Calculated properties

Task: estimate the SCAN result for HfTiN2 (P-6m2).
Answer: electronic DOS in a window of about ±0.2 eV centered on the Fermi energy 0.269 states/eV per atom

Q: What does LAK give for KTiOS (Pmm2)?
A: The largest atomic spin magnetic moment is 0.854 μ_B.

Q: What does MACE-MPA-0 (machine-learned potential) give for W2TeO9 (P-3m1)?
A: The wavenumber of the lowest-lying optical phonon at the Brillouin zone centre (negative if imaginary) is 72.56 cm^-1.

Task: estimate the PBE result for Y2WO6 (Cmce) (remark: doubtful: it includes the strain energy of another functional's geometry).
Answer: heat of formation -2.91 eV atom⁻¹
When Y2WO6 (P2/c) is measured, the formation enthalpy is -2929 kJ/mol, or -3.373 eV/atom.

Task: estimate the PET-MAD-S 1.6+D3(BJ) (machine-learned potential) result for Ba2TiSnO6 (P4/mmm) (+2.4% biaxial strain in the (001) plane, other dimensions held).
Answer: strain energy per atom 18.09 meV/atom and average in-plane stress (σ_xx + σ_yy)/2 (tensile > 0) 8.519 GPa

Q: What does PBE give for Rb2TlBiCl6 (Fm-3m)?
A: The calculated bandgap is 1.84 eV.

Q: What does PBE give for alpha-Si3N4 (-0.5% biaxial strain in the (10-10) plane)?
A: The calculated minimum direct band gap is 4.753 eV.
As measured, unstrained Si3N4 (P31c) has an optical gap of 5.6 eV (powder, diffuse reflectance edge).

Task: estimate the PBE result for Ba3ZrTi2O9 (Cmmm) (-1.6% uniaxial strain along [100]).
Answer: volume 13.7 Å3/atom

Task: estimate the HSE06@PBE result for GeBi4Te7 (P-3m1) (+3.6% uniaxial strain along [11-20]) (remark: doubtful: the step to a band edge, which was taken from another method's bands, may not hold here).
Answer: calculated minimum direct band gap 0.472 eV
Experimentally, unstrained GeBi4Te7 (P-3m1) has a band gap of 0.21 eV (electrical resistivity).

Task: estimate the PBE+U result for SrTiO3 (P4mm).
Answer: volume 12.4 Å3/atom
Measurements on SrTiO3 (Pm-3m) find a volume of 11.91 Å³/atom (diffraction).

Q: What does PBEsol give for InGaAs2 (P3m1) (+1.5% biaxial strain in the (11-20) plane, other dimensions held)?
A: The calculated bandgap is 0.00 eV.
Experiment gives unstrained Ga0.5In0.5As (alloy, F-43m) a band gap of 0.75 eV.

Task: estimate the PBEsol result for pyrite-type OsSe2.
Answer: length of lattice vector a 5.943 angstrom, ρ_calc 11.02 g/cm3, average nearest-neighbor distance 2.469 angstrom, shortest Os–X distance (X in the first shell) 2.469 angstrom and largest Os–ligand distance in the first coordination shell 2.469 angstrom
When OsSe2 (Pa-3) is measured, a = 5.94 Å (C2 (pyrite type), diffraction).

Task: estimate the SevenNet-0+D3(BJ) (machine-learned potential) result for K2HgF4 (I4/mmm).
Answer: heat of formation -2.20 eV atom⁻¹

Q: What does LDA give for Ta5NbSb2 (P-4m2)?
A: The electronic DOS in a window of about ±0.2 eV centered on the Fermi energy is 0.383 states/eV per atom.

Task: estimate the PBEsol result for Pb2Mg3S4Se (Imm2).
Answer: m_e* 1.05 mₑ

Q: What does EAM (force field) give for TaMoCo4 (F-43m)?
A: The bulk modulus K is 182 GPa.